Simulation summary

- monoclinic BiAcK2Se4 in P2/m: r2SCAN meta-GGA volume 32.7 Å³ per atom
- Na3TaF8 in C2/c, -1% biaxial strain in the (100) plane: GGA-PBEsol (remark: doubtful) mean electron mass 7.00 electron masses
- trigonal Pt3TaS3Se5 in P3m1: rVV10 calculated band gap 0.00 eV
- HfVSb in I4/mmm: PET-MAD-S 1.6 (machine-learned potential) elastic constant C44 24.84 GPa, Poisson's ratio (Hill average) 0.356, longitudinal speed of sound in a polycrystal 4.005 km/s, transverse speed of sound in a polycrystal 1.896 km/s, elastic Debye temperature 237.7 K
- orthorhombic Zr2BAs in Cmcm: r2SCAN meta-GGA lattice constant a 3.710 Å, lattice constant b 20.78 Å, lattice constant c 3.512 Å, density 6.578 g/cm³, mean distance to the nearest neighbour 2.505 Å
- monoclinic Al2GaIn3As5P in Cm: DFT-LDA (remark: doubtful: it includes the strain energy of another functional's geometry) energy of formation -0.31 eV per atom
- rhombohedral Ti5GaInSb7 in R3m: GGA-PBEsol volume 24.6 Å³ per atom
- tetragonal Fr2AsOF5 in I4mm, -2.4% uniaxial strain along [110], other dimensions held: r2SCAN meta-GGA mean electron mass 0.66 electron masses
- Ba2RuPbS6 in P4/mmm, at 2 GPa: HSE06 hybrid DFT calculated band gap 0.00 eV
- L12 Ir3Ti in Pm-3m, at 4 GPa: HISS volume 13.8 Å³ per atom [experiment: Ir3Ti (Pm-3m) at ambient pressure: volume 14.21 Å³/atom (diffraction)]
- monoclinic Zr2HfBa3As6 in C2/m: BEEF-vdW energy of formation -1.07 eV per atom
- orthorhombic C4H6I2N2Zn in Cmcm: rVV10 (remark: without LO-TO splitting) top optical phonon 3051 cm⁻¹
- monoclinic NbYPb2O6 in C2/m: r2SCAN meta-GGA volume 14.4 Å³ per atom
- rhombohedral CuLi4Br5 in R3m, +2% uniaxial strain along [11-20]: HSE06 hybrid DFT volume 24.8 Å³ per atom
- monoclinic In2Ga2P3As in Cc: sX-LDA calculated band gap 0.91 eV
- PbPr2Sc2O7 in I4/mmm: HSE06 hybrid DFT net moment 0.33 μB per atom